crystal, symmetry, system, observed, functional, result
wurtzite-stannite CdCu2SiSe4, -, +2.25% [100]/[001] shear strain, -, SCAN0, calculated minimum vertical band gap 2.441 eV
LiO, "P42/mnm, tetragonal", under 6 GPa pressure, "LiO (P63/mmc) at ambient pressure: optical gap = 3.0 eV (powder, 295 K, UV/Vis diffuse reflectance)", RS-DDH, calculated minimum vertical band gap 8.036 eV
PbSi7C8, "R3m, rhombohedral", -, -, LC-ωPBE+SOC, calculated minimum vertical band gap 6.592 eV
RbBrF2, "P63/mmc, hexagonal", -, -, r2SCAN, calculated minimum vertical band gap 3.405 eV
α-GaAgO2, -, uniaxially strained by -3% along [1-100], "unstrained GaAgO2 (β, Pna21): band gap = 2.1 eV", BLYP+D3(BJ), calculated minimum vertical band gap 1.528 eV
Al3ScN4, "Pm, monoclinic", biaxially strained by +2% in the (100) plane, -, PBEsol, calculated minimum vertical band gap 3.263 eV
In3P2N, "Imm2, orthorhombic", -, -, HSE06, calculated minimum vertical band gap 0.241 eV
PbCa2Br6, "C2/m, monoclinic", "+2.4% biaxial strain parallel to (001), zero out-of-plane strain", -, HSE06+D3(BJ), calculated minimum vertical band gap 4.297 eV; E(ε) − E(0) 4.982 meV per atom; avg. in-plane stress (+ = tension) 0.965 GPa
LaLi3As2, "P-3m1, trigonal", with the lattice vectors of Li3LaSb2, -, HSE06, calculated minimum vertical band gap 1.620 eV
CsSbCl6, "R-3, rhombohedral", -, -, HSE06, calculated minimum vertical band gap 3.447 eV
fergusonite NbLaO4, "C2/c, monoclinic", -, "band gap = 4.35 eV (monoclinic fergusonite, powder, UV-vis diffuse reflectance)", M11, calculated minimum vertical band gap 11.06 eV
HfGeO4, Cmmm, at 5 GPa, -, PBEsol, calculated minimum vertical band gap 1.719 eV
CdSe, "P42/mnm, tetragonal", with the lattice vectors of CdS, unstrained CdSe (P63mc): band gap = 1.7 eV (bulk), HSE06, calculated minimum vertical band gap 2.001 eV
Pb3Cd2S2Te3, "R3m, rhombohedral", -, -, PBE0, calculated minimum vertical band gap 1.694 eV
RbMgAgTe2, I-4m2, +0.5% uniaxial strain along [001], -, GW (G0W0 from HSE06), calculated minimum vertical band gap 2.847 eV
Bi2CdMgK2, "P-4m2, tetragonal", -, -, HSE06, calculated minimum vertical band gap 0.490 eV